{"compound": "monoclinic CaC2N2Se2", "space_group": "C2/c, #15", "system": "+3.6% uniaxial deformation along [010]", "method": "DFT-PBEsol", "volume [Å³ per atom]": 18.3}
{"compound": "Mg2TeO5", "space_group": "Cmcm", "method": "SevenNet-0 (machine-learned potential)", "remark": "without LO-TO splitting", "top optical phonon [cm⁻¹]": 813}
{"compound": "LiFe2SiP", "space_group": "I4mm", "method": "r2SCAN+rVV10", "density of states within about 0.2 eV of the Fermi level [states/eV per atom]": 0.491}
{"compound": "monoclinic CsCdAs", "space_group": "C2/m, #12", "system": "with the lattice vectors of CsZnAs", "method": "hybrid DFT (HSE06)", "theoretical smallest direct gap [eV]": 0.915}
{"compound": "rhombohedral CsCO3", "space_group": "R-3c, #167", "method": "HISS", "lowest optical phonon at the zone centre (negative if imaginary) [cm⁻¹]": 17.34}
{"compound": "trigonal SrMg2H6", "space_group": "P-31m, #162", "method": "optPBE-vdW", "elastic constant C33 [GPa]": 58.35, "elastic constant C44 [GPa]": 24.85, "Poisson's ratio (Hill average)": 0.252, "longitudinal speed of sound in a polycrystal [km/s]": 5.862, "transverse speed of sound in a polycrystal [km/s]": 3.374, "elastic Debye temperature [K]": 472.5}
{"compound": "cubic AgBaIrH6", "space_group": "F-43m, #216", "method": "revTPSS", "mean electron mass [electron masses]": 0.68}
{"compound": "rhombohedral ordered Rb0.5K0.5Ba0.5Sr0.5Br3", "space_group": "R3, #146", "method": "DFT (LDA)", "remark": "doubtful: it relaxed to a cell whose proportions differ from the given one's by over 8%", "theoretical smallest direct gap [eV]": 4.294}
{"compound": "orthorhombic scandium monogermanide", "space_group": "Cmcm, #63", "system": "under biaxial strain of +1.6% in the (001) plane", "experimental value": "ScGe (Cmcm): a = 4.007, b = 10.06, c = 3.762 Å (powder, diffraction, on the paper's own axes)", "method": "DFT (r2SCAN)", "lattice constant a [Å]": 4.072, "lattice constant b [Å]": 10.25, "lattice constant c [Å]": 3.737, "density [g/cm³]": 5.008, "mean distance to the nearest neighbour [Å]": 2.713, "shortest distance from Sc to its first shell of neighbours [Å]": 2.805}
{"compound": "VTiTaC3", "space_group": "C2", "method": "PBEsol+DMFT", "largest lasting moment of a d shell in the paramagnet [μB]": 0.174, "largest instantaneous moment of a d shell [μB]": 1.753, "mass enhancement of the quasiparticles": 1.154}
{"compound": "tetragonal In2GeTe", "space_group": "I-42d, #122", "system": "under biaxial strain of -0.8% in the (001) plane", "method": "SG4", "remark": "without LO-TO splitting", "top optical phonon [cm⁻¹]": 243}
{"compound": "hexagonal MgPdO3", "space_group": "P6322, #182", "method": "DFT (r2SCAN)", "lowest optical phonon at the zone centre (negative if imaginary) [cm⁻¹]": 170.9, "mean electronic relative permittivity": 5.911, "long-wavelength refractive index (mean over directions)": 2.431}
{"compound": "stibnite antimony(III) sulfide", "system": "under biaxial strain of +1.5% in the (001) plane", "experimental value": "unstrained Sb2S3 (Pnma): band gap = 1.78 eV (298 K, direct)", "method": "r2SCAN50", "theoretical band gap [eV]": 3.79}
{"compound": "tetragonal CoNiRu4", "space_group": "P4/mmm, #123", "method": "hybrid DFT (HSE06)", "energy of formation [eV per atom]": 0.37}
{"compound": "tetragonal Mg2La2Pd", "space_group": "I4/mmm, #139", "method": "BEEF-vdW", "theoretical band gap [eV]": 0.00}
{"compound": "tetragonal La5YIn2N2", "space_group": "I4/mmm, #139", "method": "SevenNet-0 (machine-learned potential)", "bulk modulus [GPa]": 71}
{"compound": "K2Tl3InCl6", "space_group": "C2", "method": "hybrid DFT (HSE06)", "volume [Å³ per atom]": 33.6}
{"compound": "tetragonal Fe2Ga", "space_group": "I4/mcm, #140", "method": "DFT (r2SCAN)", "volume [Å³ per atom]": 13.0}
{"compound": "Ga5As4Sb", "space_group": "R3m", "method": "DFT (LDA)", "energy of formation [eV per atom]": -0.25}
{"compound": "trigonal ZnSnTeO6", "space_group": "P312, #149", "method": "SCAN+rVV10", "energy of formation [eV per atom]": -1.49}
{"compound": "rhombohedral K3Cu3Sb2", "space_group": "R-3m, #166", "method": "DFT-PBEsol", "remark": "without LO-TO splitting", "top optical phonon [cm⁻¹]": 252}
{"compound": "L12 TaCo3", "space_group": "Pm-3m, #221", "system": "under biaxial strain of +2.4% in the (111) plane", "method": "PET-MAD-S 1.6 (machine-learned potential)", "energy relative to the unstrained cell [meV/atom]": 21.32, "mean in-plane stress, positive in tension [GPa]": 11.65}
{"compound": "rhombohedral YAlCO", "space_group": "R-3m, #166", "method": "hybrid DFT (HSE06)", "remark": "without LO-TO splitting", "top optical phonon [cm⁻¹]": 776}
{"compound": "tetragonal AgZn2AlSe4", "space_group": "I-42m, #121", "method": "DFT (LDA)", "mean electron mass [electron masses]": 0.09}
{"compound": "cubic LiMoOsIn", "space_group": "F-43m, #216", "method": "PET-MAD-S 1.6 (machine-learned potential)", "lowest optical phonon at the zone centre (negative if imaginary) [cm⁻¹]": 143.1}
{"compound": "monoclinic ordered AgInSe1.5S0.5", "space_group": "C2, #5", "method": "r2SCAN+D4", "remark": "doubtful: it includes the strain energy of another functional's geometry", "energy of mixing from AgInSe2 and AgInS2 in the I-42d structure [meV/atom]": 0.939}
{"compound": "LaPdMnGe2", "space_group": "I-4m2", "method": "DFT (LDA)", "volume [Å³ per atom]": 18.1}
{"compound": "hexagonal SrPtZn", "space_group": "P63/mmc, #194", "method": "DFT-PBEsol", "elastic constant C44 [GPa]": 30.99, "Drude plasma energy (mean over directions) [eV]": 5.000, "Drude plasma energy (in the basal plane) [eV]": 5.429, "Drude plasma energy (along c) [eV]": 4.008, "resistivity times mean free path, ρλ (mean over directions) [10⁻¹⁶ Ω m²]": 16.17, "resistivity times mean free path, ρλ (in the basal plane) [10⁻¹⁶ Ω m²]": 14.03}
{"compound": "tetragonal Ag2Zn", "space_group": "I4/mmm, #139", "system": "under biaxial strain of +2.4% in the (100) plane", "method": "hybrid DFT (HSE06)", "remark": "doubtful", "energy relative to the unstrained cell [meV/atom]": 2.912}
{"compound": "rhombohedral FrPbF3", "space_group": "R3c, #161", "method": "hybrid DFT (HSE06)", "energy of formation [eV per atom]": -2.52}
{"compound": "rhombohedral ordered Mg0.25Hg0.5Zn0.25S", "space_group": "R3m, #160", "method": "SCAN+rVV10", "remark": "doubtful: it includes the strain energy of another functional's geometry", "energy of formation [eV per atom]": -0.74}
{"compound": "Cd3Pt6CoNi2", "space_group": "C2/m", "method": "DFT (r2SCAN)", "net moment [μB per atom]": 0.41}